Calculated properties

## tetragonal zirconium dioxide, at 6 GPa
PBE results
lowest optical phonon at the zone centre (negative if imaginary): 115.3 cm⁻¹
mean electronic relative permittivity: 5.524
long-wavelength refractive index (mean over directions): 2.350
birefringence (extraordinary less ordinary index): -0.131
experiment: ZrO2 (baddeleyite, P21/c) at ambient pressure: size of the birefringence = 0.07 (greatest minus least index); ZrO2 (tetragonal, P42/nmc): refractive index = 2.05 (film, visible region, approximate); ZrO2 (tetragonal, P42/nmc) at ambient pressure: electronic permittivity = 4.9 (orientation average)

## MgSn2O3 (space group P3m1)
RPBE results
remark: doubtful: the gap is so narrow that the bands may be inverted
mean electron effective mass: 0.47 electron masses

## MnP-type nickel germanide
PBE results
volume: 13.7 Å³ per atom
experiment: volume = 13.40 Å³/atom (diffraction)

## SnZnSeTe (space group P3m1, trigonal)
r2SCAN results
formation energy: -0.36 eV per atom

## TaSiC2 (space group P3m1, trigonal), -1% isotropic strain within the (10-10) plane
SevenNet-l3i5 (machine-learned potential) results
volume: 12.2 Å³ per atom

## B11 TiAu (space group P4/nmm)
WC results
density of states within about 0.2 eV of the Fermi level: 0.530 states/eV per atom

## Mg4YNbO8 (space group I-4, tetragonal)
SevenNet-l3i5 (machine-learned potential) results
volume: 14.7 Å³ per atom

## Ti3MoCN (space group Imm2, orthorhombic), uniaxially strained by +1.5% along [010]
r2SCAN results
calculated band gap: 0.00 eV

## MgCdFeF6 (space group C2/c, monoclinic)
r2SCAN results
net magnetic moment: 0.44 μB per atom

## In4AlP5 (space group R3m)
PBE results
mean electron effective mass: 0.07 electron masses

## C14 ScFe2 (space group P63/mmc), -2% biaxial strain in the (10-10) plane
PBEsol results
calculated band gap: 0.00 eV

## Ba2SrTi3O9 (space group Amm2, orthorhombic), -2.4% isotropic strain within the (001) plane
rigid-ion Morse (force field) results
remark: doubtful
energy relative to the unstrained cell: 16.61 meV/atom
mean in-plane stress, positive in tension: -9.141 GPa

## GaAlN2 (space group P3m1, trigonal)
GW (G₀W₀@PBE) results
calculated smallest direct gap: 4.157 eV

## HFeO2 (space group Cmcm), started as Cmcm
SevenNet-l3i5 (machine-learned potential) results
volume: 9.1 Å³ per atom
experiment: volume = 9.26 Å³/atom (diffraction)

## YAlBN3 (space group P3m1, trigonal)
GW (G₀W₀@PBE) results
calculated smallest direct gap: 2.849 eV

## Ag2InGaS4 (space group I-4, tetragonal)
PET-MAD-S 1.6+D3(BJ) (machine-learned potential) results
shear modulus (Hill average): 14.60 GPa
Young's modulus (Hill average): 40.61 GPa
elastic constant C11: 77.12 GPa
elastic constant C12: 57.64 GPa
elastic constant C13: 55.25 GPa
elastic constant C33: 67.55 GPa